DFT results

[DFT-HSE06] HgZn2AsI3 (Pmm2, no. 25): theoretical band gap = 1.81 eV
[HSEsol] Tl2Hg4AlBr4Cl5 (P1, no. 1): theoretical band gap = 3.75 eV
[r²SCAN+D4] GeS (C2/m, no. 12): theoretical band gap = 0.91 eV [measured: GeS (orthorhombic): band gap = 1.6 eV (indirect)]
[DFT-HSE06] CaCuB3As (I4/mmm, no. 139): theoretical band gap = 0.00 eV
[DFT-HSE06] Hg2Hf7O16 (R-3, no. 148): theoretical band gap = 3.18 eV
[DFT-HSE06] Zn3Be2S5 (Cm): theoretical band gap = 3.95 eV
[DFT-HSE06] AlSiHSe (P-3m1, no. 164): theoretical band gap = 1.96 eV
[DFT-HSE06] Cu3In8GaSe14 (P1, no. 1): theoretical band gap = 1.63 eV
[DFT-HSE06] Ta2W3Si10 (C2/m, no. 12): theoretical band gap = 0.00 eV
[DFT-HSE06] MnGe3O8 (Cmmm, no. 65): theoretical band gap = 3.16 eV
[r²SCAN+rVV10] SnO (P31c, no. 159): theoretical band gap = 2.20 eV [measured: SnO (P4/nmm): band gap = 0.7 eV]
[DFT-HSE06] ordered Hg0.5Zn0.5Se (I-42d, no. 122): theoretical band gap = 0.94 eV
[HSEsol] Ti2V3O10 (Pmn21, no. 31): theoretical band gap = 2.07 eV
[DFT-r2SCAN] InGa2AlBi2Sb2 (Pmm2): theoretical band gap = 0.00 eV
[DFT-HSE06] BaMnAsF (P4/nmm, no. 129): theoretical band gap = 1.86 eV
[TASK] TaO(AsO4) (Cmc21): theoretical band gap = 4.68 eV
[DFT-HSE06] LaY7O12 (C2/c, no. 15): theoretical band gap = 5.60 eV
[DFT-HSE06] CdZnSb3As (P41): theoretical band gap = 1.14 eV
[HSE06+D3] tetragonal SiS2: theoretical band gap = 3.83 eV
[HSE06+D3] BeCdSn2As4 (I-42m): theoretical band gap = 0.76 eV
[PBE0] LuHgF5 (P63/m, no. 176): theoretical band gap = 5.63 eV
[DFT-HSE06] cobaltite (CoAsS): theoretical band gap = 1.77 eV [measured: band gap = 0.6 eV (cobaltite, 298 K)]
[DFT-r2SCAN] AcInBiSb (P21/m, no. 11): theoretical band gap = 0.00 eV
[DFT-HSE06] Mg3Ga3N5 (R3m, no. 160): theoretical band gap = 2.30 eV
[r²SCAN+U] wolframite-type FeWO4: theoretical band gap = 1.82 eV
[HSE06+D3] ReB2-type RuB2 (P63/mmc, no. 194): theoretical band gap = 0.00 eV [measured: RuB2 (Pmmn): band gap = 0 eV (a metal, no gap)]
[DFT-HSE06] Cu3ZnScTe4 (P-43m, no. 215): theoretical band gap = 2.00 eV
[PBE0] LuCdF5 (Cc, no. 9): theoretical band gap = 7.24 eV
[DFT-HSE06] MgPd3O7 (R-3): theoretical band gap = 2.91 eV
[DFT-HSE06] Be3MoN4 (P-43m, no. 215): theoretical band gap = 3.88 eV
[DFT-HSE06] DyCu2BS4 (P3121, no. 152) (remark: 4f levels left out): theoretical band gap = 2.01 eV
[GW (G₀W₀@r²SCAN)] Al2CO (I-42d, no. 122): theoretical band gap = 3.39 eV